| formula | symmetry | system | expt. | theory | result |
|---|---|---|---|---|---|
| tetragonal AuBrF | I-42d | - | - | rev-vdW-DF2 | total magnetic moment per atom 0.0 Bohr magnetons per atom |
| K3Ni4F12 | Im-3m | - | - | r²SCAN | shear modulus μ 48 GPa; E 125 GPa |
| monoclinic WO$_{3}$ (tungsten oxide) | C2 | - | WO3 (P21/c): volume 13.24 Å³/atom (diffraction) | r2SCAN+rVV10 | atomic volume 13 Å3/atom |
| TaIrSi | F-43m | - | - | GGA-PBE | crystal density 12.66 g/cm^3; energy above the convex hull of competing phases 87 meV/atom; crystal binding energy relative to isolated atoms 7.40 eV/atom |
| ScOs2Ga5 | I4/mmm | - | - | r²SCAN | crystal density 10.12 g/cm^3; energy above the convex hull of competing phases 175 meV/atom; crystal binding energy relative to isolated atoms 4.55 eV/atom; N(E$_{F}$) 0.37 per eV per atom |
| MnP-type RhSb | - | spin polarization neglected | RhSb (Pnma): volume 18.23 Å³/atom (diffraction) | r²SCAN | atomic volume 19 Å3/atom |
| orthorhombic KAuTe$_{2}$ (potassium gold telluride) | Pmmm | - | - | r²SCAN | formation energy -0.6 eV/atom |
| monoclinic intermetallic Na$_{6}$ZnSn$_{2}$ | C2/m | - | volume 28.26 Å³/atom (293 K, diffraction) | r²SCAN | atomic volume 28 Å3/atom |
| tetragonal La$_{3}$Nb$_{2}$N$_{6}$ (lanthanum niobium nitride) | I4/mmm | - | - | r²SCAN | B$_{0}$ 165 GPa |
| hexagonal Mn$_{5}$Ge$_{3}$N | P6$_{3}$/mcm | - | - | r²SCAN | atomic volume 13 Å3/atom |
| orthorhombic Cr$_{2}$Ni$_{3}$B$_{6}$ (chromium nickel boride) | Amm2 | - | - | r²SCAN | formation energy -0.3 eV/atom |
| monoclinic CaAl$_{2}$O$_{4}$ (calcium aluminum oxide) | P2/m | - | - | r²SCAN | shear modulus μ 101 GPa; E 250 GPa |
| trigonal Fe$_{4}$Cs$_{4}$O$_{7}$Cl$_{2}$ | P-3 | - | - | GGA-PBE | formation energy -1.5 eV/atom |
| triclinic KBaPtF$_{7}$ (potassium barium platinum fluoride) | P1 | - | - | GW (G0W0@HSE06) | theoretical band gap 7.6 eV |
| CuTe2Cl | P21212 | - | CuTe2Cl (P21/c): optical gap 1.2 eV (single crystal, 298 K, spectral reflectance) | HSE06 | theoretical band gap 1.6 eV |
| orthorhombic CsTiF$_{4}$ (cesium titanium fluoride) | Cmmm | - | - | r²SCAN | formation energy -3.5 eV/atom |